First-principles data

## Mg2ZrN2 in P-3m1
hybrid DFT (HSE06) results
remark: without LO-TO splitting
highest-frequency Γ mode without LO–TO splitting: 493 cm^-1

## B1 ZrC, -1% uniaxial strain along [111]
SG4 results
remark: without LO-TO splitting
highest-frequency Γ mode without LO–TO splitting: 456 cm^-1
observed: unstrained ZrC (Fm-3m): zone-centre TO phonon = 13 THz (zone-centre optical mode, TO and LO not distinguished)

## alpha-SnS in Pnma, +1% uniaxial strain along [001]
DFT (PBEsol) results
remark: doubtful: it relaxed to a cell whose proportions differ from the given one's by over 8%; without LO-TO splitting
highest-frequency Γ mode without LO–TO splitting: 276 cm^-1

## Na3LiTe2 in P-4m2
DFT (PBEsol) results
remark: without LO-TO splitting
highest-frequency Γ mode without LO–TO splitting: 259 cm^-1

## Ta2W2Mo in C2/m
hybrid DFT (HSE06) results
remark: without LO-TO splitting
highest-frequency Γ mode without LO–TO splitting: 231 cm^-1

## BaTa2O6 in P-31m, +1.6% biaxial strain in the (0001) plane
DFT (r2SCAN) results
remark: without LO-TO splitting
highest-frequency Γ mode without LO–TO splitting: 757 cm^-1

## LiGaSTe in Cc
DFT (PBEsol) results
remark: without LO-TO splitting
highest-frequency Γ mode without LO–TO splitting: 382 cm^-1

## Co3InN in Pm-3m
BEEF-vdW results
remark: without LO-TO splitting
highest-frequency Γ mode without LO–TO splitting: 496 cm^-1

## RbK2I3 in P-3m1
vdW-DF results
remark: without LO-TO splitting
highest-frequency Γ mode without LO–TO splitting: 128 cm^-1

## SbP3O4F4 in P1, on the lattice of SbAs3O4F4
r2SCAN+D3(BJ) results
remark: without LO-TO splitting
highest-frequency Γ mode without LO–TO splitting: 930 cm^-1

## InGa2AlP4 in P-42m, -0.5% biaxial strain in the (001) plane
DFT (PBEsol) results
remark: without LO-TO splitting
highest-frequency Γ mode without LO–TO splitting: 425 cm^-1

## HgTe in P3221, -2% biaxial strain in the (11-20) plane
hybrid DFT (HSE06) results
remark: without LO-TO splitting
highest-frequency Γ mode without LO–TO splitting: 181 cm^-1
observed: HgTe (zinc blende, F-43m): highest zone-centre phonon = 116 cm⁻¹ (film, 1.5 K, resonant Raman scattering)